[r²SCAN+rVV10] wurtzite-structure AlN with an overall cation-site Sc fraction of 33.3% and the dopants filling adjacent cation layers along c in turn, stress-free, Al32Sc16N48 cell: lattice constant a = 3.231 Å, lattice constant c = 5.140 Å
[LDA] zinc-blende-type GaN alloyed with Zn and Ta at cation fractions of 8.33% and 4.17%, respectively, stress-free, one quasi-random Ga42Zn4Ta2N48 cell (remark: not checked against measurements): lattice constant a = 4.480 Å
[r²SCAN] Rh3ScSi7 in R-3c: lattice constant a (hexagonal axes) = 7.527 Å, lattice constant c (hexagonal axes) = 19.632 Å
[PBEsol] Ba2ZrO4 in the Ruddlesden-Popper structure, (001) film at 0% biaxial strain, space group P42/ncm, the ideal Ruddlesden-Popper cell's axes a ≤ b (remark: not checked against measurements; functionals give different space groups): lattice constant a = 4.175 Å, lattice constant b = 4.175 Å, lattice constant c = 13.321 Å, volume per formula unit = 116.10 Å³, mean bond angle at the anions that join octahedra = 177.5 degrees
[r²SCAN] CsTe2O6 in Fd-3m: lattice constant a = 10.445 Å; vs lab value: a = 10.321 Å (233 K, diffraction)
[r²SCAN] Pt3Sb in I4/mmm: lattice constant a = 3.952 Å, lattice constant c = 17.220 Å; vs lab value: a = 3.94, c = 16.96 Å (D023)
[PBEsol] wurtzite GaN with Zn on 16.7% of the cation sites and Sn on 16.7% of the cation sites, stress-free, one quasi-random Ga32Zn8Sn8N48 cell (remark: not checked against measurements): lattice constant a = 3.247 Å, lattice constant c = 5.280 Å
[LDA] polar orthorhombic (Pca21) ZrO2 with N on 3.12% of the anion sites and compensating vacancies on 1.56% of the O sites, (001) film at -2% biaxial strain, Zr32O61N2 cell (remark: not checked against measurements): lattice constant a = 5.104 Å, lattice constant b = 4.920 Å, lattice constant c = 5.124 Å
[r²SCAN+rVV10] AlN, layered hexagonal, buckling suppressed by constraint, cation-site dopants Mg (8.33%) and Zr (8.33%), stress-free, one quasi-random Al40Mg4Zr4N48 cell (remark: not checked against measurements): lattice constant a = 3.349 Å, lattice constant c = 4.236 Å
[RPBE] rock-salt InTe (remark: without dispersion, so weakly bound layers or chains may lie too far apart): lattice constant a = 6.375 Å; vs lab value: a = 6.154 Å
[LDA] perovskite cell of 4 SrTiO3 units with 1 of its titanium atoms replaced by zirconium, (001) film at 0% biaxial strain, space group P1, pseudocubic axes a ≤ b (remark: not checked against measurements; for one orientation of the dopants; its symmetry isn't settled): lattice constant a = 3.908 Å, lattice constant b = 3.908 Å, lattice constant c = 3.932 Å, volume per formula unit = 60.06 Å³, mean bond angle at the anions that join octahedra = 165.4 degrees, largest deviation of a cell angle from 90° = 0.2 degrees
[r²SCAN] cubic (zinc blende) AlN with 8.33% cation substitution by Ca and 8.33% anion substitution by O, stress-free, one quasi-random Al44Ca4N44O4 cell (remark: not checked against measurements): lattice constant a = 4.430 Å
[r²SCAN] Pca2₁ HfO2 with 6.25% Gd on cation sites, compensated by vacancies on 1.56% of O sites, (001) film at +1% biaxial strain, one quasi-random Hf30Gd2O63 cell (remark: not checked against measurements): lattice constant a = 5.320 Å, lattice constant b = 5.100 Å, lattice constant c = 5.063 Å
[LDA] wurtzite-structure GaN containing 8.33 at.% beryllium and 8.33 at.% zirconium relative to total cations, stress-free, one quasi-random Ga40Be4Zr4N48 cell (remark: not checked against measurements): lattice constant a = 3.162 Å, lattice constant c = 5.113 Å
[r²SCAN] halite-type AlN with scandium replacing 41.7% of the host cations, stress-free, one quasi-random Al28Sc20N48 cell: lattice constant a = 4.259 Å
[r²SCAN] Hf0.5Zr0.5O2:Si (Pca2₁, Si on 6.25% of cation sites), (111) film at -2% biaxial strain, one quasi-random Hf15Zr15Si2O64 cell (remark: not checked against measurements): lattice constant a = 5.291 Å, lattice constant b = 4.985 Å, lattice constant c = 5.028 Å
[PBEsol] wurtzite AlN carrying Ti on the cation sublattice at 4.17% site occupancy and C on the anion sublattice at 4.17% site occupancy, stress-free, one quasi-random Al46Ti2C2N46 cell (remark: not checked against measurements): lattice constant a = 3.131 Å, lattice constant c = 4.980 Å
[r²SCAN+rVV10] wurtzite-structure GaN containing 2.08 at.% lithium and 4.17 at.% silicon relative to total cations, stress-free, one quasi-random Ga45Si2LiN48 cell (remark: not checked against measurements): lattice constant a = 3.167 Å, lattice constant c = 5.157 Å
[r²SCAN+rVV10] rock salt AlN with Ca on 16.7% of the cation sites and Ta on 8.33% of the cation sites, stress-free, one quasi-random Al36Ca8Ta4N48 cell (remark: not checked against measurements): lattice constant a = 4.249 Å
[r²SCAN] V2N in P-31m: lattice constant a = 4.882 Å, lattice constant c = 4.520 Å; vs lab value: a = 4.917, c = 4.568 Å (β)
[PBEsol] V- and N-doped o-HfO2 (Pca2₁), V on 12.5% of cation sites and N on 6.25% of anion sites, stress-free, one quasi-random Hf28V4O60N4 cell (remark: not checked against measurements): lattice constant a = 5.284 Å, lattice constant b = 4.990 Å, lattice constant c = 5.034 Å
[r²SCAN+rVV10] layered hexagonal AlN doped with 16.7 cat% Gd, held flat, clamped to the wurtzite phase's (0001) plane at -1% biaxial strain, one quasi-random Al40Gd8N48 cell (remark: not checked against measurements): lattice constant a = 3.195 Å, lattice constant c = 4.878 Å
[r²SCAN] B20 CoSi in P213: lattice constant a = 4.3824 Å; vs lab value: a = 4.447 Å (FeSi type (B20), X-ray diffraction)
[PBEsol] scandium-doped wurtzite GaN (16.7% of cation sites), (0001) film at +2% biaxial strain, one quasi-random Ga40Sc8N48 cell (remark: not checked against measurements): lattice constant a = 3.303 Å, lattice constant c = 5.123 Å